Computed values

LuPb2SbO6 [C2/m], neutral interstitial oxygen, supercell of 30 atoms; r2SCAN+rVV10 (remark: doubtful: the cell's symmetry or starting geometry may have kept it from a lower structure); calculated width of the largest electronic gap close to EF: 1.736 eV; calculated electronic gap between occupied and empty levels: 0.402 eV
GaAl3P2As2 [P-4m2], neutral aluminum on the arsenic site, supercell of 32 atoms; DD-RSH-CAM; calculated width of the largest electronic gap close to EF: 0.477 eV; calculated electronic gap between occupied and empty levels: 0.000 eV; largest atomic spin magnetic moment: 0.000 Bohr magnetons
Ta2NbVO10 [Amm2], substitutional titanium on the tantalum site (site 1 of 2), 1 out of 4; OFR2; calculated width of the largest electronic gap close to EF: 1.858 eV; calculated electronic gap between occupied and empty levels: 0.000 eV
TaOCl2Br [C2/m], substitutional selenium on the chlorine site (2-fold site), 1 out of 12; RS-DDH; calculated width of the largest electronic gap close to EF: 3.002 eV; calculated electronic gap between occupied and empty levels: 3.002 eV; net spin magnetic moment per cell: 1 Bohr magnetons; largest atomic spin magnetic moment: 0.564 Bohr magnetons
KAg2VO4 [I-42m]; HSE06; calculated width of the largest electronic gap close to EF: 2.583 eV; calculated electronic gap between occupied and empty levels: 2.583 eV
Na2HOBr [P21/m]; HSE06; calculated width of the largest electronic gap close to EF: 4.884 eV; calculated electronic gap between occupied and empty levels: 4.884 eV
Cd3HgZn2Te6 [P3m1]; r2SCANh; calculated width of the largest electronic gap close to EF: 1.196 eV; calculated electronic gap between occupied and empty levels: 1.196 eV
β-InSe [P63/mmc], neutral In vacancy, 32-atom cell; HSE06+D3(BJ) (remark: doubtful); calculated width of the largest electronic gap close to EF: 0.588 eV; net spin magnetic moment per cell: 0.500 Bohr magnetons; largest atomic spin magnetic moment: 0.036 Bohr magnetons [lab value: undoped InSe (P63/mmc): band gap = 1.34 eV (single crystal, 17 K, optical absorption edge)]
TlCdZrF7 [Cmcm], neutral Tl-on-Zr antisite, 40-atom cell; PBEsol; calculated width of the largest electronic gap close to EF: 3.104 eV; calculated electronic gap between occupied and empty levels: 0.000 eV
W2Mo2S5Se3 [Cm], substitutional vanadium on the molybdenum site (next to 3 S and 3 Se), 1 out of 4; HSE06+D3(BJ); calculated width of the largest electronic gap close to EF: 0.506 eV; calculated electronic gap between occupied and empty levels: 0.000 eV
CuAl3As2Se2 [P-4m2], substitutional phosphorus on the arsenic site, 1 out of 8; GW (G₀W₀@r2SCAN); calculated width of the largest electronic gap close to EF: 1.539 eV; calculated electronic gap between occupied and empty levels: 1.539 eV
AlBAs2 [R3m], neutral arsenic on the aluminum site (site 2 of 2), supercell of 72 atoms; HSE12s+SOC; calculated width of the largest electronic gap close to EF: 0.943 eV; calculated electronic gap between occupied and empty levels: 0.943 eV
SrHOI [P63mc]; HSE06+SOC; calculated width of the largest electronic gap close to EF: 4.277 eV; calculated electronic gap between occupied and empty levels: 4.277 eV
AgVF6 [P42/mcm], neutral V-on-Ag antisite, 32-atom cell; r²SCAN; calculated width of the largest electronic gap close to EF: 0.276 eV; calculated electronic gap between occupied and empty levels: 0.198 eV
Na2TlBiI6 [R3], neutral sodium vacancy (site 1 of 2), supercell of 30 atoms; MVS (remark: doubtful: the moment doesn't fit the electron count, so bands are partly filled on this k-mesh); calculated width of the largest electronic gap close to EF: 2.213 eV; calculated electronic gap between occupied and empty levels: 0.000 eV
CaGa4O7 [C2/c]; mBEEF; calculated width of the largest electronic gap close to EF: 3.407 eV; calculated electronic gap between occupied and empty levels: 3.407 eV
BaSnTi2O6 [P4mm]; HSE06 (remark: doubtful: it relaxed to a cell whose proportions differ from the given one's by over 8%); calculated width of the largest electronic gap close to EF: 2.253 eV; calculated electronic gap between occupied and empty levels: 2.253 eV
KIBr6 [P-1]; PBE0; calculated width of the largest electronic gap close to EF: 3.472 eV; calculated electronic gap between occupied and empty levels: 3.472 eV
MgZn7O8 [C2], neutral lithium interstitial, supercell of 32 atoms; HSE06; calculated width of the largest electronic gap close to EF: 2.468 eV; calculated electronic gap between occupied and empty levels: 0.000 eV
Ca3Y3AgS8 [R-3m], neutral yttrium vacancy, supercell of 30 atoms; HSE06; calculated width of the largest electronic gap close to EF: 0.890 eV; calculated electronic gap between occupied and empty levels: 0.890 eV; net spin magnetic moment per cell: 1 Bohr magnetons; largest atomic spin magnetic moment: 0.258 Bohr magnetons
Cd3Hg2Se2Te3 [Cm], substitutional zinc on the cadmium site (next to 4 Te), 1 out of 9; M08-SO; calculated width of the largest electronic gap close to EF: 2.422 eV; calculated electronic gap between occupied and empty levels: 2.422 eV
Hf4SSe7 [P3m1]; r2SCAN+D3(BJ); calculated width of the largest electronic gap close to EF: 0.796 eV; calculated electronic gap between occupied and empty levels: 0.796 eV
WMoSeTe3 [Pmm2]; DD-RSH-CAM; calculated width of the largest electronic gap close to EF: 1.098 eV; calculated electronic gap between occupied and empty levels: 1.098 eV
Ca2MgAsSb [Cmc21]; PBEsol; calculated width of the largest electronic gap close to EF: 0.972 eV; calculated electronic gap between occupied and empty levels: 0.972 eV
delafossite CuInO2 [R-3m]; rSCAN; calculated width of the largest electronic gap close to EF: 0.668 eV; calculated electronic gap between occupied and empty levels: 0.668 eV
Na3MoCl6 [P-31c], neutral Na vacancy (site 1 of 2), 40-atom cell; HSE06 (remark: doubtful); calculated width of the largest electronic gap close to EF: 1.036 eV
Ga5AlAs5Sb [Cm], substitutional phosphorus on the antimony site, 1 out of 4; GW (G₀W₀@r2SCAN); calculated width of the largest electronic gap close to EF: 1.519 eV; calculated electronic gap between occupied and empty levels: 1.519 eV
Cd2HgZnS4 [P-4m2], neutral zinc on the mercury site, supercell of 32 atoms; HSE06; calculated width of the largest electronic gap close to EF: 1.868 eV; calculated electronic gap between occupied and empty levels: 1.868 eV
LaHCl2 [R3m], neutral hydrogen vacancy, supercell of 28 atoms; HISS; calculated width of the largest electronic gap close to EF: 3.799 eV; calculated electronic gap between occupied and empty levels: 1.776 eV; net spin magnetic moment per cell: 1 Bohr magnetons; largest atomic spin magnetic moment: 0.066 Bohr magnetons
PdGeS3 [C2/m], Ga substituting for Ge, 1 in 6; HSE06; calculated width of the largest electronic gap close to EF: 1.954 eV; calculated electronic gap between occupied and empty levels: 0.000 eV
Al5B2P2As5 [R3m], substitutional indium on the aluminum site (site 2 of 5), 1 out of 15; PBE0@PBE; calculated width of the largest electronic gap close to EF: 1.542 eV; calculated electronic gap between occupied and empty levels: 1.542 eV
LiNbO3-type LiTaO3, substitutional ruthenium on the lithium site, 1 out of 8; r²SCAN; calculated width of the largest electronic gap close to EF: 2.021 eV; calculated electronic gap between occupied and empty levels: 0.000 eV [lab value: undoped LiTaO3 (R3c): band gap = 4.5 eV (UV absorption edge)]